Computed values

At the DFT-PBEsol level, AgCuHgSiSe4 (I-4) shows an average volume per atom of 23.5 A^3/atom.
At the DFT-PBEsol level, Zn5Se4Te (R3m) (remark: without LO-TO splitting) shows a highest Γ-point phonon frequency of 238 1/cm.
According to DFT (LDA), NaTlZnS2 (C2/m) has an effective mass of electrons of 0.45 m₀.
At the PET-OMAD-S (machine-learned potential) level, CuCdInS3 (Cm) shows a heat of formation of -0.54 eV per atom.
At the DFT-PBEsol level, InGa5As5Sb (P3m1) shows a compression modulus of 62 GPa.
According to PBEsol on HSE06 bands + SOC, K2Mg2PAs (P4mm) (remark: doubtful: a label or description may not fit the structure that was computed) has a one-third of the trace of the hole mobility tensor at 300 K of 15.51 cm²/(V s).
Measurements on unstrained Ga2S3 (Cc) find a band gap of 3.2 eV. According to evGW@r2SCAN, hexagonal digallium trisulfide (+2% biaxial strain in the (0001) plane) has a computed band gap of 3.77 eV.
At the DFT-r2SCAN level, In3GaSeS3 (Pm) (-2% biaxial strain in the (001) plane) shows an E_strain of 3.597 meV per atom and an average in-plane stress (tensile positive) of -1.215 GPa.
In experiments on unstrained MnFeAl2 (alloy, Pm-3m), the saturation moment per atom is 0.4725 μB (5 K, vibrating sample magnetometry). At the DFT-HSE06 level, MnFeAl2 (P4/mmm) (+2% biaxial strain in the (100) plane) shows a net magnetization of 1.48 μB per atom.
At the HSEsol level, Mg4MoTeO10 (Amm2) shows an effective mass of electrons of 2.71 m₀.
At the DFT-PBEsol level, Pt4Al3Ge (Pm) shows a heat of formation of -0.83 eV per atom.
According to SevenNet-l3i5 (machine-learned potential), VPd3 (Pm-3m) (remark: without LO-TO splitting) has a highest Γ-point phonon frequency of 228 1/cm.
According to DFT (LDA), LiLa2RuO6 (C2/m) (remark: not the ground state) has a net magnetization of 0.30 μB per atom.
At the BLYP level, SnSi6C (P-42m) (remark: without LO-TO splitting) shows a highest Γ-point phonon frequency of 503 1/cm.
At the DFT-r2SCAN level, BeZn2S3 (Imm2) (at 3 GPa) (remark: without LO-TO splitting) shows a highest Γ-point phonon frequency of 561 1/cm.
At the DFT-PBEsol level, LaCoIn5 (P4/mmm) shows a heat of formation of -0.32 eV per atom.
According to SevenNet-0 (machine-learned potential), Ge2C (I-4m2) (remark: doubtful: it relaxed to a cell whose proportions differ from the given one's by over 8%) has an average volume per atom of 15.1 A^3/atom.
According to HSE12s, MgLuNO (P4/mmm) (on the lattice of MgScNO) has a computed direct gap Eg,dir of 1.793 eV.
At the DFT-HSE06 level, HfTaB4 (P6/mmm) shows an average volume per atom of 9.4 A^3/atom.
At the r2SCAN+D3(BJ) level, Se4O9 (R-3) shows a frequency of the lowest Γ-point optical mode (negative values denote imaginary frequencies) of 74.57 1/cm.
According to DFT-r2SCAN, CdZn2STeSe (C2) has a mean Cd-site bond distance (CN = 4) of 2.635 Å.
According to DFT-r2SCAN, Ga2AlNP2 (P3m1) has a heat of formation of -0.47 eV per atom.
At the DFT (LDA) level, Nb3WO6 (R3) shows a D(E) averaged from about 0.4 eV below to about 0.4 eV above EF of 0.623 states/eV per atom.
According to PET-OMat-S (machine-learned potential), Lu2BiAsO8 (C2) (+2.4% biaxial strain in the (001) plane) (remark: doubtful: the cells may differ in a second way, such as a distortion that only some of them made, so their differences needn't come from the stated change) has an average volume per atom of 12.6 A^3/atom.